Simulation summary

formula & space group & system & functional & remark & result & experimental value \\
\hline
BaFe$_{2}$PAs & I4mm & (100)-oriented surface, 3.9 Å thick film & SevenNet-l3i5 (machine-learned potential) & - & γ$_{surf}$ 1.09 J m-2 & - \\
ordered Sc$_{0.8}$Al$_{0.1}$In$_{0.1}$N & P4/m & - & DFT-PBE & - & orientationally averaged effective hole mass (harmonic average) 0.407 m₀ & - \\
PdTeSe & P3m1 & (11$\bar{2}$0)-oriented surface, 5.9 Å thick film & DFT-PBEsol & - & γ$_{surf}$ 0.73 J m-2 & - \\
delta′-niobium(III) nitride & - & (10$\bar{1}$0)-oriented surface, 5.1 Å thick film & DFT-PBEsol & - & density of electronic states g(E) within roughly 0.2 eV on either side of the Fermi level 0.796 states/eV per atom & - \\
Ge$_{5}$Si$_{2}$C & P3m1 & (11$\bar{2}$0)-oriented surface, 5.6 Å thick film & DFT-PBE & doubtful: it includes the strain energy of another functional's geometry & γ$_{surf}$ 0.70 J m-2 & - \\
platinum digermanide & Pnnm & - & PET-OMat-S (machine-learned potential) & - & average volume per atom 18.2 Å³/atom & volume 17.39 Å³/atom (diffraction) \\
GeBiSbTe4 & R3m & sheet, 2 layers & DFT (LDA) & doubtful & electron affinity χ 4.40 eV & - \\
PdAuCu$_{2}$Sn$_{2}$ & I4mm & - & DFT-PBE & - & calculated band-gap energy 0.00 eV & - \\